Computed values

GGA-PBEsol gives an AlAgCo4Ti2(100) slab (space group Cmmm) (slab thickness = 15.1 Å) a work function of 4.55 eV.
GGA-PBE gives a SnPbS2(11-20) slab (space group R-3m) (slab thickness = 8.4 Å) a surface energy of 0.16 J/m².
MS2 predicts that Cu substituting for Cd (3-fold site) in Cd2AsCl (space group P3m1) (under -1.2% of biaxial strain in the (0001) plane (on the ordered crystal's own axes), 25% Cu) has a theoretical gap between filled and empty levels of 0.000 eV.
GGA-PBEsol gives a SnSi3(11-20) slab (space group R3m) (H-terminated 6.1 Å slab) a theoretical band gap of 1.45 eV.
PBE+D3(BJ) gives a two-dimensional crystal of Sn2SSe3 (space group Pm) (2-layer-thick film) (remark: doubtful) an ionization potential of 6.08 eV.
r2SCAN+D4 predicts that a two-dimensional crystal of AlBiS3 (space group P3m1) (2-layer-thick film) (remark: doubtful) has an ionization potential of 4.03 eV.
GGA-PBE predicts that In2Ag2Se3S (space group C2) has a formation energy of -0.42 eV per atom.
r²SCAN gives a PbSbS2Br(100) slab (space group C2/m) (slab thickness = 20.5 Å) an electron affinity of 4.27 eV.
MACE-MPA-0 (machine-learned potential) predicts that a v(N)^{0} center in Ti2CN (space group P4/mmm) (+1% biaxial (001) strain, 32-atom supercell, elemental reference states) has a formation energy of 3.06 eV.
GGA-PBE gives In substituting for Sn in SnGe9 (space group R3m) (1 in 4) a density of states within about 0.4 eV of the Fermi level of 0.085 states/eV per atom.
GGA-PBE gives an Ag(i)^{0} center in AgCoSi4 (space group R-3m) (24-atom supercell) a density of states within about 0.4 eV of the Fermi level of 0.283 states/eV per atom.
HSE06+D3(BJ)-ATM predicts that GaScY2N4 (space group R3m) has a theoretical widest gap near the Fermi level of 1.527 eV and a theoretical gap between filled and empty levels of 1.527 eV.
DFT-LDA predicts that ilmenite-type MgGeO3 (space group R-3) has a volume of 9.5 Å³ per atom. Experimentally, it has a volume of 9.67 Å³/atom (diffraction).
GGA-PBE predicts that NiCoFe2 (space group Pmmm) has a bulk modulus of 185 GPa.
HSEsol gives ZrGeO4 (space group I-4m2) a theoretical smallest direct gap of 4.817 eV.
GGA-PBEsol gives the (111) surface of simple cubic Ge (space group Pm-3m) (9.2 Å film) a density of states within about 0.2 eV of the Fermi level of 0.690 states/eV per atom.
WC predicts that a v(Lu)^{0} center (7-fold site) in AlLuO3 (space group Cm) (30-atom supercell) has a net spin moment of the cell of 3 μB and a largest spin moment on one atom of 0.353 μB.
r²SCAN predicts that a P(Se) center in a sheet of NbSSe (14.3% P-doped) (remark: doubtful: the cells may differ in a second way, such as a distortion that only some of them made, so their differences needn't come from the stated change) has a height between the outermost atoms of 3.342 Å and a change in area per atom of -0.158 %.
DFT-LDA gives a Si(Ge)^{0} center in GeSiO4 (space group C2221) (24 atoms per supercell, pure elements as reference) (remark: doubtful: it includes the strain energy of another functional's geometry) a formation energy of -3.83 eV.
GGA-PBEsol predicts that SnSi5 (space group Imm2) has a formation energy of 0.07 eV per atom.
WC gives a fluorite CdF2(111) slab (slab thickness = 15.6 Å) an electron affinity of 5.15 eV. In experiments on CdF2 (fluorite, Fm-3m), the electron affinity is 4 eV (single crystal, photoemission yield).
r²SCAN gives a SnPb3(0001) slab (space group P63/mmc) (slab thickness = 5.6 Å) a work function of 4.03 eV.
PET-MAD-S 1.6+D3(BJ) (machine-learned potential) predicts that a neutral Sc-on-Mg antisite in MgSc2S4 (space group Fd-3m) (28-atom cell, from the pure elements) has a formation energy of -0.90 eV.
GGA-PBE gives a MoWNb(010) slab (space group Fmm2) (slab thickness = 11.2 Å) (remark: doubtful: it includes the strain energy of another functional's geometry) a surface energy of 2.82 J/m².
LAK predicts that a neutral Ag vacancy in Li2AgSn (space group Fm-3m) (32-atom cell, from the pure elements) (remark: doubtful: it includes the strain energy of another functional's geometry) has a formation energy of 0.52 eV.
PET-OMat-S+D3(BJ) (machine-learned potential) predicts that Zn3Mg3Te5Se (space group P31m) has a bulk modulus of 43 GPa.
PBE+D3(BJ) predicts that a two-dimensional crystal of Hf2Se3S (space group Cm) (2-layer-thick film) has a mean distance to the nearest neighbour of 2.606 Å, a height between the outermost atoms of 9.278 Å and a mean spacing of the layers of 6.053 Å.
GGA-PBEsol gives an Al2GaEuAs(11-20) slab (space group P3m1) (slab thickness = 4.2 Å) a mean distance to the nearest neighbour of 2.616 Å, a distance between the film's outermost nuclei of 2.881 Å and a shortest distance between two atoms of 2.492 Å.
GGA-PBEsol gives a neutral Sc vacancy (site 3 of 3) in YSc3InN5 (space group Cm) (30-atom cell) (remark: doubtful) a net spin moment of the cell of 0.230 μB and a largest spin moment on one atom of 0.028 μB.
DFT-LDA gives a CuAgS(100) slab (space group Cmcm) (slab thickness = 7.8 Å) an ionization potential of 5.81 eV.
r²SCAN predicts that Cd substituting for Al (site 1 of 3) in Ag2Al5 (space group R-3m) (5% Cd) (remark: doubtful) has a density of states within about 0.4 eV of the Fermi level of 0.302 states/eV per atom.
DFT-LDA predicts that an YAlO3(11-20) slab (space group P3m1) (slab thickness = 5.0 Å) has a theoretical smallest direct gap of 3.478 eV.